Computed values

compound, space group, system, functional, result, experimental value
Ba3SiO5, I4/mcm, -, G0W0 with the Bethe-Salpeter equation (from r2SCAN), theoretical optical energy gap from BSE on top of G0W0 5.07 eV; G0W0-BSE energy of the first direct exciton 5.10 eV; theoretical exciton binding energy included in the optical gap 0.66 eV, -
monoclinic BeSO4, Cc, -, HSE, theoretical minimum direct energy gap 8.87 eV; density 2.37 g/cm3; energy relative to competing phases -203 meV/atom, BeSO4 (I-4): density 2.43 g/cm³
orthorhombic CuBS2, Pna21, -, r²SCAN, density 4.08 g/cm3; energy relative to competing phases -12 meV/atom; cohesive energy (E_coh) 4.43 eV atom⁻¹, -
monoclinic CoCuCsF6, C2/c, -, r2SCAN+U, current spin polarization along the optimal direction 0.0 %; largest altermagnetic band splitting 0.00 eV; average AM spin splitting 0.000 eV, -
rhombohedral UNiF6, R-3, -, r2SCAN+rVV10, magnetic moment 0.0 μB per atom, -
ZnCo2S4, Fd-3m, -, GGA-PBE, cell volume per atom 16 Å³ per atom, -
tetragonal PbSiN2, I-42d, -, r²SCAN, formation energy per atom -0.4 eV atom⁻¹, -
orthorhombic SnCo2Y2C, Immm, -, r²SCAN, density 6.52 g/cm3; cohesive energy (E_coh) 5.15 eV atom⁻¹; DOS at the Fermi level 0.62 per eV per atom, -
CuI, Fm-3m, -, vdW-DF-cx, cell volume per atom 22 Å³ per atom, CuI (F-43m): volume 27.74 Å³/atom (diffraction)
Ba3Pt3F16, P-1, -, HSE, theoretical bandgap energy 3.0 eV, -
hexagonal PdYAs, P-62m, compare: mixture, GGA-PBEsol, DFT energy gap at the PBEsol level 0.00 eV, -
monoclinic Mn3Cu2O8, C2/m, -, r²SCAN, magnetic moment 0.5 μB per atom, -